According to DFT (r2SCAN), a neutral vacancy on the Al sublattice (V_Al) (site 2 of 4) in TiTaAl4 (#38) (36-atom cell) has an electronic density of states near the Fermi level (within about 0.4 eV) of 0.409 states/eV per atom. According to DFT (PBEsol), the (010) face of ZrGa2-type TiAl2 (6.0 Å film) has a ⟨dNN⟩ of 2.719 angstrom, a geometric slab thickness excluding atomic radii of 4.198 angstrom and a separation of the closest pair of atoms of 2.674 angstrom. At the PET-OMat-S (machine-learned potential) level, the (010) face of MgCd2ZnTe4 (#8) (11.5 Å film) shows a surface energy per unit area of 0.22 J/m^2. At the SCAN level, Hf4Sn2SiGeO16 (#47) shows an orientationally averaged effective hole mass (harmonic average) of 1.694 m_e. According to PBE+D3, GaAl3As2Sb2 (Pm) has a formation energy from the elements of -0.29 eV per atom. According to DFT (PBEsol), a neutral S interstitial in HgZnS2 (P3m1) (36-atom cell, from the pure elements) has an E_form of 1.25 eV. According to PBE0, KAg3Se2 (#12) has a calculated largest spacing between adjacent energy levels near the Fermi level of 1.530 eV and a calculated gap between the highest occupied and lowest unoccupied levels of 1.530 eV. Measurements on it find an optical gap of 1.0 eV (roughly, an indirect gap, at an unstated temperature, by UV–vis spectroscopy). At the DFT (PBEsol) level, the (001) face of IrPd2NiGe2 (#115) (6.4 Å film) (remark: doubtful: it includes the strain energy of another functional's geometry) shows a surface energy per unit area of 1.40 J/m^2. At the optB88-vdW level, a sheet of 2H-MoTe2 (P63/mmc) (3 layers) shows an ionisation energy of 4.99 eV. Experiment gives MoTe2 (P63/mmc) an ionisation energy of 4.9 eV ((0001) face, photoemission). At the DFT (LDA) level, the (100) surface of Mo3Ag2 (C2/m) (13.6 Å film) shows a WF of 4.34 eV. At the DFT (r2SCAN) level, a H-on-O substitution (H_O) in alpha-quartz SiO2 (#154) (1 in 18) shows a lattice constant a of 4.943 angstrom, a c-axis lattice parameter of 5.496 angstrom, a ⟨d⟩ from the doped site to its 2 NNs of 1.960 angstrom and a ΔV/V (per-atom volumes) of 5.040 %. At the PET-OMat-S+D3(BJ) (machine-learned potential) level, wurtzite CdS (#186) shows an average volume per atom of 25.2 Å³/atom. In experiments on it, the volume is 25.12 Å³/atom (diffraction).